{"formula": "rhombohedral cadmium cyanamide (CdCN2)", "sg": "R-3m, No. 166", "xc": "DFT (PBEsol)", "theoretical energy band gap [eV]": 2.28}
{"formula": "rhombohedral Ga3InP3Sb", "sg": "R3m, No. 160", "case": "lattice fixed to that of InAl3P3Sb", "xc": "HSE06 hybrid DFT", "theoretical energy band gap [eV]": 0.32}
{"formula": "orthorhombic Rh2W", "sg": "Cmcm, No. 63", "xc": "r²SCAN-L", "theoretical energy band gap [eV]": 0.00}
{"formula": "orthorhombic CdMnS2", "sg": "Pmm2, No. 25", "measured": "Mn0.5Cd0.5S (alloy): optical gap = 2.24 eV (powder, direct-gap plot, (αhν)^2, diffuse reflectance Tauc plot)", "xc": "HSE06 hybrid DFT", "remark": "not the ground state", "theoretical energy band gap [eV]": 1.87}
{"formula": "ZnAsP", "sg": "I212121", "xc": "r²SCAN+SOC", "theoretical energy band gap [eV]": 0.90}
{"formula": "hexagonal GaPtSc", "sg": "P63/mmc, No. 194", "case": "lattice fixed to that of TiPtGa", "xc": "DFT (PBEsol)", "theoretical energy band gap [eV]": 0.00}
{"formula": "cubic MgOY3", "sg": "Pm-3m, No. 221", "xc": "HISS", "theoretical energy band gap [eV]": 0.00}
{"formula": "cubic BiMnRh", "sg": "F-43m, No. 216", "xc": "HSE03", "theoretical energy band gap [eV]": 0.00}
{"formula": "monoclinic HfNi6Sc3Zr2", "sg": "C2/m, No. 12", "case": "+1% (001) biaxial strain", "xc": "vdW-DF3-opt1", "theoretical energy band gap [eV]": 0.00}
{"formula": "rhombohedral Ag3As2Cs3", "sg": "R-3m, No. 166", "xc": "DD-RSH-CAM", "theoretical energy band gap [eV]": 2.34}
{"formula": "triclinic S2Se3TeZn6", "sg": "P1, No. 1", "case": "+1.5% [001] uniaxial strain, lateral dimensions fixed", "xc": "DD-RSH-CAM", "theoretical energy band gap [eV]": 2.87}
{"formula": "monoclinic ordered Ga0.4Al0.6As", "sg": "Cm, No. 8", "case": "-2.4% uniaxial deformation along [100]", "xc": "HSE03", "theoretical energy band gap [eV]": 1.71}
{"formula": "tetragonal dinickel boride (Ni2B)", "sg": "I4/mcm, No. 140", "case": "+2.4% uniaxial deformation along [001]", "measured": "unstrained Ni2B (I4/mcm): band gap = 0 eV (metallic, no gap)", "xc": "HSE06 hybrid DFT", "theoretical energy band gap [eV]": 0.00}
{"formula": "HfV4", "sg": "C2/m", "case": "on the lattice of HfNb4", "xc": "HSE06 hybrid DFT", "theoretical energy band gap [eV]": 0.00}
{"formula": "tetragonal SiTiZn2", "sg": "P4/mmm, No. 123", "xc": "HSE06 hybrid DFT", "theoretical energy band gap [eV]": 0.00}
{"formula": "rhombohedral CGaZr2", "sg": "R-3m, No. 166", "xc": "vdW-DF3-opt1", "theoretical energy band gap [eV]": 0.00}
{"formula": "trigonal CaHInSn", "sg": "P3m1, No. 156", "xc": "HSE06 hybrid DFT", "theoretical energy band gap [eV]": 0.52}
{"formula": "orthorhombic AlInS3", "sg": "Cmc21, No. 36", "xc": "DD-r²SCANH+SOC", "theoretical energy band gap [eV]": 3.61}
{"formula": "rhombohedral BaCaO6Ti2", "sg": "R3, No. 146", "xc": "evGW0@PBEsol", "theoretical energy band gap [eV]": 5.84}
{"formula": "orthorhombic La2Mg", "sg": "Cmcm, No. 63", "xc": "AM05", "theoretical energy band gap [eV]": 0.00}
{"formula": "orthorhombic ScV5", "sg": "Cmmm, No. 65", "xc": "HSE03+SOC", "theoretical energy band gap [eV]": 0.00}
{"formula": "In2GeTe", "sg": "I-42d", "case": "-1.6% biaxial strain in the (001) plane", "xc": "HSE06 hybrid DFT", "theoretical energy band gap [eV]": 0.45}
{"formula": "orthorhombic calcium orthostannate (Ca2SnO4)", "sg": "Pnma, No. 62", "measured": "Ca2SnO4 (Pbam): band gap = 5.05 eV", "xc": "GW (G0W0@r²SCAN)", "theoretical energy band gap [eV]": 4.61}
{"formula": "N", "sg": "Cmcm", "case": "-1.5% uniaxial strain along [010]", "measured": "N2 (Pa-3): optical gap = 8.5 eV (film, 6 K, VUV absorption)", "xc": "DFT-LDA", "theoretical energy band gap [eV]": 6.97}
{"formula": "Li2PtIn", "sg": "F-43m", "xc": "HSE12", "theoretical energy band gap [eV]": 0.00}
{"formula": "ZnIn2SnAs4", "sg": "I-42m", "xc": "HSE06 hybrid DFT", "theoretical energy band gap [eV]": 0.50}
{"formula": "Ta6AlSn", "sg": "Pm-3", "xc": "BEEF-vdW", "theoretical energy band gap [eV]": 0.00}
{"formula": "rhombohedral ordered Mg0.5Cd0.5S", "sg": "R3m, No. 160", "case": "+1% uniaxial deformation along [0001]", "xc": "evGW0@r²SCAN", "theoretical energy band gap [eV]": 3.44}
{"formula": "monoclinic CdSSeTe2Zn3", "sg": "Cm, No. 8", "xc": "r²SCAN0+SOC", "theoretical energy band gap [eV]": 2.48}
{"formula": "monoclinic In4Pd3Pt", "sg": "Pm, No. 6", "xc": "GAM", "theoretical energy band gap [eV]": 0.00}
{"formula": "Bi4Se2S", "sg": "R-3m", "case": "at 3 GPa", "xc": "r²SCAN+D3(BJ)", "theoretical energy band gap [eV]": 0.00}
{"formula": "hexagonal MoN4V3", "sg": "P-6m2, No. 187", "xc": "HSE06 hybrid DFT", "theoretical energy band gap [eV]": 0.00}